{"formula": "Cu2ZnSn0.75Ge0.25S4", "sg": "I-4", "case": "configurationally random alloy", "xc": "HSE", "calculated band gap [eV]": 1.43}
{"formula": "low clinoenstatite magnesium metasilicate", "xc": "r²SCAN", "calculated band gap [eV]": 5.64, "observed": "MgSiO3 (enstatite, Pbca): band gap = 8.8 eV (300 K, normal-incidence specular reflectance)"}
{"formula": "ZnSiAs1.781P0.219", "sg": "I-42d", "case": "random alloy", "xc": "HSE", "calculated band gap [eV]": 1.76}
{"formula": "CdSiAsP", "sg": "I-42d", "case": "configurationally random alloy", "xc": "HSE", "calculated band gap [eV]": 1.83}
{"formula": "Bi0.5Sc0.5FeO3", "sg": "R3c", "case": "configurationally random alloy", "xc": "HSE", "calculated band gap [eV]": 3.09}
{"formula": "V2SeS3", "sg": "C2/m", "xc": "r²SCAN+rVV10", "calculated band gap [eV]": 0.00}
{"formula": "ZrW4O12", "sg": "I4/mmm", "xc": "r²SCAN+U", "calculated band gap [eV]": 0.41}
{"formula": "Ti3O5", "sg": "P2/c", "xc": "r²SCAN+U", "calculated band gap [eV]": 0.90, "observed": "Ti3O5 (C2/m): band gap = 0.3 eV (single crystal, 295 K, onset of optical conductivity from polarized reflectivity)"}
{"formula": "Y0.75Gd0.25TiO3", "sg": "Pnma", "case": "configurationally random alloy", "xc": "HSE", "calculated band gap [eV]": 2.14}
{"formula": "ordered ScSe0.75S0.25", "sg": "Cmmm", "xc": "r²SCAN", "calculated band gap [eV]": 0.00}
{"formula": "CdGe0.75Si0.25P2", "sg": "I-42d", "case": "random alloy", "xc": "HSE", "calculated band gap [eV]": 1.91}
{"formula": "BaYMn2O5", "sg": "P4/mmm", "xc": "r²SCAN", "calculated band gap [eV]": 0.00}